DFT results

Task: estimate the DFT (r2SCAN) result for a substitutional Be impurity in tellurium [#152] (5.56% Be-doped).
Answer: lattice parameter a 4.519 Å, c-axis lattice parameter 5.731 Å, ⟨d⟩ from the doped site to its 2 NNs 2.448 Å and lattice volume change on a per-atom basis -7.612 %

Task: estimate the DFT (r2SCAN) result for Zn substituting for Mo in A15 Mo3Pt [Pm-3n] (1 in 24).
Answer: lattice parameter a 4.982 Å, ⟨d⟩ from the doped site to its 14 NNs 2.885 Å and lattice volume change on a per-atom basis -0.188 %

Task: estimate the DFT (r2SCAN) result for Sr substituting for Zr (6-fold site) in Zr3AlC2 MAX phase [P63/mmc] (1 in 18).
Answer: lattice parameter a 3.362 Å, c-axis lattice parameter 20.12 Å, ⟨d⟩ from the doped site to its 6 NNs 2.573 Å and lattice volume change on a per-atom basis 2.538 %

Q: What does DFT (r2SCAN) give for a Cr dopant on a Ge site in chalcopyrite cadmium germanium arsenide (12.5% Cr-doped)?
A: The lattice parameter a is 5.976 Å, the c-axis lattice parameter is 11.29 Å, the ⟨d⟩ from the doped site to its 4 NNs is 2.397 Å and the lattice volume change on a per-atom basis is -0.418 %.

Task: estimate the DFT (r2SCAN) result for a La dopant on a Sr site in SrAg3Al2 [#191] (16.7% La-doped).
Answer: lattice parameter a 5.795 Å, c-axis lattice parameter 4.245 Å, ⟨d⟩ from the doped site to its 18 NNs 3.483 Å and lattice volume change on a per-atom basis -0.395 %

Task: estimate the DFT (r2SCAN) result for a Zr dopant on a Sc site in YScCu2Ga2 [#164] (sublattice concentration 1/6).
Answer: lattice parameter a 4.256 Å, c-axis lattice parameter 6.809 Å, ⟨d⟩ from the doped site to its 12 NNs 2.850 Å and lattice volume change on a per-atom basis 0.122 %

Task: estimate the DFT (PBEsol) result for CuSb [#11].
Answer: lattice parameter a 3.815 Å, length of lattice vector b 3.929 Å, c-axis lattice parameter 5.225 Å, crystal density 8.430 g/cm³, avg. NN distance rNN 2.617 Å and average nearest-neighbor distance around Cu (CN = 9) 2.744 Å

Q: What does DFT (r2SCAN) give for Ti2VO6 [#21]?
A: The lattice parameter a is 5.644 Å, the length of lattice vector b is 9.880 Å and the c-axis lattice parameter is 6.241 Å.

Q: What does DFT (r2SCAN) give for Pt substituting for Ag in AgInTe2 [I-42d] (1 in 8)?
A: The lattice parameter a is 6.452 Å, the c-axis lattice parameter is 12.96 Å, the ⟨d⟩ from the doped site to its 4 NNs is 2.629 Å and the lattice volume change on a per-atom basis is -1.164 %.

Q: What does r2SCAN+D3(BJ) give for Ta3Re3S11Cl [P1] (middle pair)?
A: The lattice parameter a is 7.875 Å, the length of lattice vector b is 9.245 Å, the c-axis lattice parameter is 10.35 Å and the d_min(Cl–Cl) is 3.874 Å.

Q: What does DFT (PBEsol) give for CeCu2In [#225]?
A: The lattice parameter a is 6.635 Å, the crystal density is 8.686 g/cm³, the avg. NN distance rNN is 2.873 Å and the shortest interatomic distance is 2.873 Å.
Experiment gives CeCu2In (Fm-3m) a = 6.791 Å (diffraction).

Task: estimate the DFT (r2SCAN) result for a Na dopant on a Pb site (next to 1 S and 5 Te) in Pb6STe5 [#2] (sublattice concentration 1/12).
Answer: lattice parameter a 4.528 Å, length of lattice vector b 7.880 Å, c-axis lattice parameter 11.99 Å, ⟨d⟩ from the doped site to its 6 NNs 3.214 Å and lattice volume change on a per-atom basis -1.022 %

Q: What does DFT (r2SCAN) give for Hf4NiSi [#124]?
A: The lattice parameter a is 6.477 Å and the c-axis lattice parameter is 5.210 Å.

Q: What does DFT (r2SCAN) give for TaW2Mo [#225]?
A: The lattice parameter a is 6.382 Å.

Q: What does DFT (r2SCAN) give for an Au dopant on a Pd site in L10 PdHg (10% Au-doped)?
A: The lattice parameter a is 3.042 Å, the c-axis lattice parameter is 3.861 Å, the ⟨d⟩ from the doped site to its 12 NNs is 2.958 Å and the lattice volume change on a per-atom basis is 1.205 %.

Task: estimate the r2SCAN+rVV10 result for ScGeSb3Te7 [#156].
Answer: lattice parameter a 4.237 Å and c-axis lattice parameter 24.04 Å

Task: estimate the DFT (r2SCAN) result for GeSiCSn [#5].
Answer: lattice parameter a 7.437 Å, length of lattice vector b 10.38 Å, c-axis lattice parameter 5.165 Å, crystal density 5.359 g/cm³, avg. NN distance rNN 2.136 Å and average nearest-neighbor distance around Ge (CN = 4) 2.491 Å

Task: estimate the DFT (r2SCAN) result for an Au dopant on an Al site in Co2AlSi2 [#164] (sublattice concentration 1/6).
Answer: lattice parameter a 3.930 Å, c-axis lattice parameter 4.584 Å, ⟨d⟩ from the doped site to its 6 NNs 2.451 Å and lattice volume change on a per-atom basis 1.908 %

Q: What does DFT (PBEsol) give for a Co dopant on a Pd site (site 4 of 5) in NbFePd14 [#123] (sublattice concentration 1/28)?
A: The lattice parameter a is 5.485 Å, the c-axis lattice parameter is 7.672 Å, the ⟨d⟩ from the doped site to its 12 NNs is 2.668 Å and the lattice volume change on a per-atom basis is -0.777 %.

Q: What does DFT (r2SCAN) give for Sc2SnAs [#166]?
A: The lattice parameter a is 3.782 Å and the c-axis lattice parameter is 22.02 Å.

Task: estimate the DFT (r2SCAN) result for TiVMo2N4 [P3m1].
Answer: lattice parameter a 2.834 Å and c-axis lattice parameter 11.01 Å

Q: What does DFT (r2SCAN) give for a Hg dopant on an Al site in MgAg6Al [#123] (sublattice concentration 1/4)?
A: The lattice parameter a is 5.782 Å, the c-axis lattice parameter is 4.129 Å, the ⟨d⟩ from the doped site to its 12 NNs is 2.949 Å and the lattice volume change on a per-atom basis is 1.258 %.

Q: What does DFT (r2SCAN) give for a Li dopant on a Mg site in Sr4Mg3 [#65] (sublattice concentration 1/12)?
A: The lattice parameter a is 6.733 Å, the length of lattice vector b is 11.66 Å, the c-axis lattice parameter is 7.169 Å, the ⟨d⟩ from the doped site to its 12 NNs is 3.778 Å and the lattice volume change on a per-atom basis is 0.526 %.

Q: What does DFT (r2SCAN) give for a Cd dopant on an In site in ordered In0.25Ga0.25Al0.5Sb [#82] (sublattice concentration 1/5)?
A: The lattice parameter a is 6.252 Å, the c-axis lattice parameter is 12.50 Å, the ⟨d⟩ from the doped site to its 4 NNs is 2.787 Å and the lattice volume change on a per-atom basis is -0.223 %.

Task: estimate the DFT (r2SCAN) result for Hf3Rh2CuGaAl2 [Amm2].
Answer: lattice parameter a 3.311 Å, length of lattice vector b 12.43 Å, c-axis lattice parameter 7.208 Å, crystal density 10.40 g/cm³, avg. NN distance rNN 2.621 Å and shortest interatomic distance 2.491 Å

Q: What does DFT (r2SCAN) give for a Fe dopant on a Mo site in Ta2MoPd [#123] (sublattice concentration 1/8)?
A: The lattice parameter a is 3.240 Å, the c-axis lattice parameter is 6.278 Å, the ⟨d⟩ from the doped site to its 8 NNs is 2.722 Å and the lattice volume change on a per-atom basis is -0.650 %.

Q: What does DFT (r2SCAN) give for an In dopant on a Ge site in Sr2Cu3Ga4Ge [#115] (sublattice concentration 1/4)?
A: The lattice parameter a is 4.264 Å, the c-axis lattice parameter is 10.62 Å, the ⟨d⟩ from the doped site to its 4 NNs is 2.687 Å and the lattice volume change on a per-atom basis is 1.066 %.

Q: What does hybrid DFT (HSE06) give for ordered Cd0.8Zn0.2S0.6Se0.4 [#8]?
A: The lattice parameter a is 13.86 Å, the length of lattice vector b is 4.150 Å, the c-axis lattice parameter is 10.22 Å, the crystal density is 4.996 g/cm³, the avg. NN distance rNN is 2.497 Å and the cell angle beta (conventional cell) is 119.6 deg.

Q: What does DFT (r2SCAN) give for YbCuSb [#194]?
A: The lattice parameter a is 4.425 Å and the c-axis lattice parameter is 7.890 Å.

Q: What does DFT (r2SCAN) give for a P dopant on a Si site (site 4 of 5) in Mo2Si5C7 [#160] (5% P-doped)?
A: The lattice parameter a is 3.090 Å, the c-axis lattice parameter is 55.77 Å, the ⟨d⟩ from the doped site to its 4 NNs is 1.834 Å and the lattice volume change on a per-atom basis is -0.358 %.

Q: What does DFT (r2SCAN) give for Pt substituting for Pd (next to 4 Ag and 8 Pd) in HfPd6Ag [P4/mmm] (1 in 24)?
A: The lattice parameter a is 3.976 Å, the c-axis lattice parameter is 7.931 Å, the ⟨d⟩ from the doped site to its 12 NNs is 2.825 Å and the lattice volume change on a per-atom basis is -0.041 %.

Q: What does r2SCAN+rVV10 give for a Fe dopant on a Se site (site 1 of 2) in ε-indium monoselenide [#187] (6.25% Fe-doped)?
A: The lattice parameter a is 4.018 Å, the c-axis lattice parameter is 16.28 Å, the ⟨d⟩ from the doped site to its 3 NNs is 2.779 Å and the lattice volume change on a per-atom basis is -3.344 %.